Calculated properties

* Ca2FeIr3Ge4 [P-4m2]: r2SCAN total magnetic moment per atom 0.00 μ_B/atom
* BaPdZn2 [R-3m]: r2SCAN volume 24.1 A^3/atom
* rock-salt SnP [Fm-3m]: r2SCAN mean Bader charge on tin atoms 0.92 e, mean Bader charge on phosphorus atoms -0.92 e
* Hf2CoCuGe2 [P3m1]: r2SCAN 4s-projected electron count per Ge site in the occupied bands 1.3, centroid of the occupied Ge 4s PDOS (E_F = 0) -10.07 eV, 4p-projected electron count per Ge site in the occupied bands 3.2, centroid of the occupied Ge 4p PDOS (E_F = 0) -4.06 eV
* BaGaNbO5 [C2/c]: r2SCAN 5p-projected electron count per Ba site in the occupied bands 5.9, VBM-referenced center of mass of the occupied Ba 5p partial DOS -9.81 eV, 4s-projected electron count per Ga site in the occupied bands 0.5, VBM-referenced center of mass of the occupied Ga 4s partial DOS -5.40 eV, 4p-projected electron count per Ga site in the occupied bands 0.8, VBM-referenced center of mass of the occupied Ga 4p partial DOS -3.08 eV
* Sr2CoOsO6 [P-1]: r²SCAN+U mean Bader charge on strontium atoms 1.64 e, mean Bader charge on cobalt atoms 1.48 e, mean Bader charge on osmium atoms 2.51 e, mean Bader charge on oxygen atoms -1.21 e
* C5H6N3Br [P-1]: r²SCAN+rVV10 volume 10.7 A^3/atom [experiment: volume 11.47 Å³/atom (293 K, diffraction)]
* Y5CuS4 [C2/m]: r2SCAN mean Bader charge on yttrium atoms 1.73 e, mean Bader charge on copper atoms -2.04 e, mean Bader charge on sulfur atoms -1.65 e
* La2ZnMnO6 [R-3]: HSE06 computed E_g^dir 3.59 eV
* Tl3ScNp2Te6 [C2/m]: r²SCAN+rVV10 volume 34.2 A^3/atom
* RbTl2MoF6 [P2_1/c]: r²SCAN+U E_form -2.53 eV per atom
* iron diboride [Pmmn]: r2SCAN imaginary dielectric function ε_2 (interband only) at 3 eV 17, imaginary dielectric function ε_2 (interband only) at 5 eV 11